DFT results

| formula | symmetry | case | method | remark | result | experiment |
|---|---|---|---|---|---|---|
| tetragonal LaIrAl3 | I4mm | - | N12 | without LO-TO splitting | highest zone-center phonon frequency 354 cm⁻¹ | - |
| rhombohedral Ga4Al2BAs7 | R3m | on the lattice of Ga4Al2BP7 | r²SCAN | - | mean distance to the nearest neighbour 2.284 Å; mean distance from the As site to its first shell of neighbours 2.316 Å | - |
| orthorhombic ordered Hf0.25Zr0.75N | Pmmm | - | r²SCAN | - | density of states within about 0.2 eV of the Fermi level 0.310 states/eV per atom; shear modulus (Hill average) 163.5 GPa; Young's modulus (Hill average) 407.8 GPa; Poisson's ratio (Hill average) 0.247; longitudinal speed of sound in a polycrystal 7.420 km/s; transverse speed of sound in a polycrystal 4.300 km/s | - |
| CsRbAuAs | Ama2 | - | PBEsol | - | volume 33.6 Å³ per atom | - |
| hexagonal NbAuB | P-62m | - | MACE-MPA-0 (machine-learned potential) | - | formation energy 0.06 eV per atom | - |
| tetragonal ScV2Ga4 | I4/mmm | - | PBEsol | - | resistivity from phonons at 300 K (in the basal plane) 30.21 μΩ cm; resistivity from phonons at 300 K (along c) 23.83 μΩ cm; electron-phonon coupling constant λ 0.273; electrons' mean free path at 300 K 6.503 nm | - |
| rhombohedral Cu3VSe3Te | R3m | - | MS-B86bl | - | formation energy -0.39 eV per atom | - |
| monoclinic Cs3KAu2AsP | Pm | - | r²SCAN | - | shortest distance from Au to its first shell of neighbours 2.389 Å; longest distance from Au to its first shell of neighbours 2.510 Å | - |
| tetragonal ScAgS2 | P-421m | - | HSE06 | - | highest zone-centre vibration of the computed cell 312.5 cm⁻¹ | - |
| SrCuO2 | Cmcm | -2% biaxial strain in the (010) plane | PBEsol | without LO-TO splitting | highest zone-center phonon frequency 610 cm⁻¹ | unstrained SrCuO2 (Cmcm): highest zone-centre phonon 580 cm⁻¹ (single crystal, polarized far-infrared reflectivity fit) |
| K3Cu3P2 | R-3m | at 4 GPa | DD-PBE0 | - | calculated smallest direct gap 2.009 eV | - |
| zinc-blende aluminium phosphide | F-43m | -0.5% biaxial strain in the (110) plane | r²SCAN | - | volume 20.3 Å³ per atom | - |